With r2SCAN, we obtain for MgYZn4 [P6/mmm] a mean density of states in a window of roughly ±0.2 eV centred on EF of 0.471 states/eV per atom, an intraband plasma frequency ωp (isotropic average) of 5.861 eV, an ωp (basal plane) of 5.938 eV, a ħω_p,c of 5.703 eV, a mean ρ0 × λ over crystal directions of 10.51 10⁻¹⁶ Ω m² and a basal-plane ρλ of 10.35 10⁻¹⁶ Ω m².

With WC, we obtain for AlOsMn [P4/nmm, tetragonal] a mean density of states in a window of roughly ±0.2 eV centred on EF of 0.881 states/eV per atom.

Calculations on tantalum monoxide [R-3m, rhombohedral] (under 8 GPa pressure) with r2SCAN yield a mean density of states in a window of roughly ±0.2 eV centred on EF of 0.391 states/eV per atom and a ⟨vF⟩ of 8.404 10⁵ m/s.

With LDA, we obtain for TaPd2Al [P4/mmm] (+1% biaxial strain in the (001) plane) a mean density of states in a window of roughly ±0.2 eV centred on EF of 0.605 states/eV per atom, a ⟨vF⟩ of 5.368 10⁵ m/s, a strain energy of 1.660 meV per atom and a half-trace of the in-plane stress tensor (compression negative) of 1.988 GPa.

Calculations on InRuSc2 [P4/mmm, tetragonal] (under 1.5 GPa pressure) with mBEEF yield a mean density of states in a window of roughly ±0.2 eV centred on EF of 0.346 states/eV per atom and a ⟨vF⟩ of 5.679 10⁵ m/s.

Calculations on Lu2PdAg [P4/mmm] with WC (remark: doubtful) yield a mean density of states in a window of roughly ±0.2 eV centred on EF of 0.570 states/eV per atom and a ⟨vF⟩ of 6.554 10⁵ m/s.

With AM05, we obtain for PdNiAuIn [Pmmm] (-2% biaxial strain in the (001) plane) a mean density of states in a window of roughly ±0.2 eV centred on EF of 0.288 states/eV per atom, a strain energy of 9.703 meV per atom and a half-trace of the in-plane stress tensor (compression negative) of -5.401 GPa.

Calculations on iridium with vdW-DF2 yield a mean density of states in a window of roughly ±0.2 eV centred on EF of 1.158 states/eV per atom, a ⟨vF⟩ of 6.602 10⁵ m/s, an intraband plasma frequency ωp (isotropic average) of 9.583 eV and a mean ρ0 × λ over crystal directions of 3.932 10⁻¹⁶ Ω m². Experiment gives Ir (Fm-3m) a product of resistivity and mean free path of 3.8 10⁻¹⁶ Ω m² (film, 295 K, by Fuchs' model, Fuchs-Sondheimer fit of resistivity against thickness).